Computed values

crystal	symmetry	case	functional	remark	result	lab value
Bi2NiRuTi2	I-42d, no. 122	-	r2SCAN	-	atomic volume 19 Å3/atom	-
Ir2RhS8	P-1, no. 2	-	PBEsol	-	average DOS within approximately ±0.4 eV of the Fermi level 0.353 states/eV per atom	-
CoNbTaTi	F-43m, no. 216	on the lattice of TiTaMoCo	r2SCAN	-	average DOS within approximately ±0.2 eV of the Fermi level 0.854 states/eV per atom; Fermi-surface average of vF 3.018 10⁵ m/s; spin polarization ratio near the Fermi energy -29.32 %; shear modulus (VRH average) 73.56 GPa; polycrystalline Young's modulus (Hill) 194.6 GPa; stiffness matrix element C11 314.4 GPa	-
Al8CoNiRh6	I4/mmm, no. 139	+3% biaxial strain in the (001) plane, other dimensions held	r²SCAN+rVV10	-	calculated E_gap 0.0 eV	-
Cl2OW	C2/m, no. 12	at 1.5 GPa	r²SCAN+rVV10	-	a-axis length 12.47 angstrom; length of lattice vector b 3.779 angstrom; c-axis lattice parameter 6.398 angstrom; density 6.192 g/cm³; avg. NN distance rNN 2.160 angstrom; shortest W–neighbor distance in the first coordination shell 1.891 angstrom	Cl2OW (monoclinic) at ambient pressure: density = 5.92 g/cm³
AuFeNi2	R-3m, no. 166	-1.5% biaxial strain in the (0001) plane	CHGNet 0.3.0 (machine-learned potential)	-	energy difference ΔE with respect to the unstrained lattice 4.756 meV atom⁻¹; average in-plane stress (σxx + σyy)/2 (tensile > 0) -3.893 GPa	-
C6H18Si2Te	C2/c	-	r²SCAN+rVV10	-	conduction-band effective mass 0.74 mₑ	-
CaSnO3	R-3	-4.5% biaxial strain in the (0001) plane	HSE06	doubtful: two programs disagree under PBEsol	energy difference ΔE with respect to the unstrained lattice 57.01 meV atom⁻¹	-
Ga3In2P5	Cm, no. 8	+1.2% uniaxial strain along [010]	PBEsol	-	conduction-band effective mass 0.08 mₑ	-
Hf2N	I41/amd, no. 141	-	SevenNet-l3i5 (machine-learned potential)	-	formation energy per atom -1.3 eV atom⁻¹	-
CdHgTe5Zn3	R3m, no. 160	-	HSE06	doubtful: it includes the strain energy of another functional's geometry	formation energy per atom -0.5 eV atom⁻¹	-
AgFeClBr3	P1	-	N12	-	largest atomic spin magnetic moment 3.502 μ_B	-
Al2AsGaInP3	Pm, no. 6	-	PBEsol	doubtful	conduction-band effective mass 0.17 mₑ	-
AsCoO6Sr2	I4/m, no. 87	-	r2SCAN	not the ground state	net magnetic moment μ 0.4 μB/atom	-
Se3Sn4Te	-	isolated sheet	HSEsol	-	conduction band minimum below the vacuum level 3.4 eV	-
TlVN2	Fd-3m	-	SG4	doubtful	hole effective mass mh* harmonically averaged over directions 0.275 mₑ	-
AsLa2P	Imma, no. 74	-	PET-OMat-S (machine-learned potential)	-	S-wave velocity of the polycrystalline material 2.626 km s⁻¹; Debye characteristic temperature from elastic data 283.9 K	-
Ba2Al2P2O	I4/mmm	-	PBEsol	-	atomic volume 24 Å3/atom	-
Ba3O6Ta	C2/m, no. 12	-	TM	doubtful: it includes the strain energy of another functional's geometry	formation energy per atom -2.8 eV atom⁻¹	-
TiAgF6	P-1	-	r2SCAN	doubtful	length of lattice vector b 5.132 angstrom	a = 5.16, b = 5.161, c = 5.675 Å (powder, on the paper's own axes)
Nb2O6Sr	P-31m, no. 162	at 7.5 GPa	r2SCAN	-	a-axis length 5.273 angstrom; c-axis lattice parameter 5.008 angstrom; density 5.088 g/cm³; avg. NN distance rNN 2.028 angstrom; mean bond length between the Nb site and its 6 nearest neighbours 1.973 angstrom	Nb2O6Sr (monoclinic, P21/c) at ambient pressure: density = 5.11 g/cm³ (298 K)
La2MnNi3Sn4	P-4m2, no. 115	-	r2SCAN	not the ground state	atomic volume 21 Å3/atom	-
SrPtSn3	I4mm	-	r2SCAN	-	atomic volume 26 Å3/atom	-
Mo3WSe12	Cm	-	r²SCAN+rVV10	-	density 5.412 g/cm³; avg. NN distance rNN 2.321 angstrom; a-axis length 12.77 angstrom; length of lattice vector b 9.245 angstrom; c-axis lattice parameter 8.425 angstrom; angle β between the conventional lattice vectors a and c 118.9 degrees	-
Ba3In4O9	R32	-	HSE06	-	calculated E_gap 3.1 eV	-
In4GaAsSb4	Imm2	+1.6% biaxial strain in the (001) plane	r2SCAN	-	longest As bond length in the first coordination shell 2.707 angstrom; strain along the (001) plane normal -1.705 %	-
AsClTe	C2/m, no. 12	-	LAK	-	conduction-band effective mass 0.30 mₑ	-
AgAl3Mn2	P4/mmm, no. 123	-	PBEsol	-	formation energy per atom -0.2 eV atom⁻¹	-
MgTe	R3m, no. 160	-	r2SCAN	-	shear modulus (VRH average) 13.39 GPa; polycrystalline Young's modulus (Hill) 35.88 GPa; stiffness matrix element C11 56.90 GPa; stiffness matrix element C12 30.30 GPa; stiffness matrix element C13 25.04 GPa	-
MgMoN2	P63mc, no. 186	-	WC	doubtful: the gap is so narrow that the bands may be inverted	conduction-band effective mass 0.54 mₑ	-
FeO4Zn3	Amm2, no. 38	spins parallel	LDA	-	net magnetic moment μ 0.5 μB/atom	-
PdSc2Ti	P4/mmm, no. 123	-	MS2	-	formation energy per atom -0.3 eV atom⁻¹	-